Simulation summary

At the r2SCAN level, tetragonal Hf2Zr2TiN5 (I4mm, #107) shows a volume per atom of 11.4 Å^3/atom. According to r2SCAN, TiPtAu (I4mm) has a volume per atom of 16.1 Å^3/atom. At the r2SCAN level, Zn2Ge2P3Sb (C2) shows a volume per atom of 21.8 Å^3/atom. According to r2SCAN+SOC, orthorhombic VMo2 (Cmcm, #63) has a volume per atom of 14.8 Å^3/atom. At the r2SCAN+D3(BJ) level, monoclinic HfVSnS6 (Cm, #8) shows a volume per atom of 21.2 Å^3/atom. According to rev-vdW-DF2, rhombohedral SbAs3P12 (R3m, #160) has a volume per atom of 20.5 Å^3/atom. According to MACE-MPA-0 (machine-learned potential), orthorhombic Ni6TiSi2Ge2 (Amm2, #38) has a volume per atom of 12.5 Å^3/atom. According to PBEsol, tetragonal Cd4S2TeSe (I-4, #82) has a volume per atom of 27.8 Å^3/atom. At the r2SCAN level, tetragonal SrAgAl5Ga (P4mm, #99) shows a volume per atom of 20.2 Å^3/atom. At the SOGGA level, CaWO4 (I41/a) shows a volume per atom of 12.8 Å^3/atom. As measured, it has a volume of 13.03 Å³/atom (diffraction). According to PET-OMat-S (machine-learned potential), orthorhombic PbCd3Se2Te2 (Amm2, #38) has a volume per atom of 33.7 Å^3/atom. According to PBEsol, IrNi6Ag (P4/mmm) has a volume per atom of 11.6 Å^3/atom. At the PBEsol level, monoclinic Ti2WCo3AlGe2 (Pm, #6) shows a volume per atom of 13.3 Å^3/atom. According to N12, monoclinic Na3Li2SbO5 (Cm, #8) has a volume per atom of 11.9 Å^3/atom. According to HSE06, alpha-cristobalite GeO2 (P41212) has a volume per atom of 15.6 Å^3/atom. In the lab, GeO2 (P42/mnm) shows a volume of 9.22 Å³/atom (diffraction). According to PBEsol, NaMg2InSe4 (I-42m) has a volume per atom of 28.1 Å^3/atom. At the r2SCAN level, monoclinic Ba8GaFe3Se4 (Cm, #8) shows a volume per atom of 36.8 Å^3/atom. According to PBEsol, tetragonal ZrTaNi2Ge4 (P4mm, #99) has a volume per atom of 15.1 Å^3/atom. At the PBEsol level, orthorhombic TiRh5 (Cmmm, #65) shows a volume per atom of 13.7 Å^3/atom. According to PBE0, cubic ZrTi3Ni4Ge4 (P-43m, #215) has a volume per atom of 15.2 Å^3/atom. At the r2SCAN level, L10 PdCd shows a volume per atom of 17.0 Å^3/atom. Experiment gives it a volume of 16.64 Å³/atom (diffraction). At the PET-OMat-S (machine-learned potential) level, orthorhombic CaRu2SiP (Fmm2, #42) shows a volume per atom of 16.6 Å^3/atom. At the r2SCAN+D3(BJ)-ATM level, CaPdCd (Pnma) shows a volume per atom of 22.0 Å^3/atom. According to PBEsol, tetragonal MgHg4S4Te (I-4m2, #119) has a volume per atom of 26.5 Å^3/atom.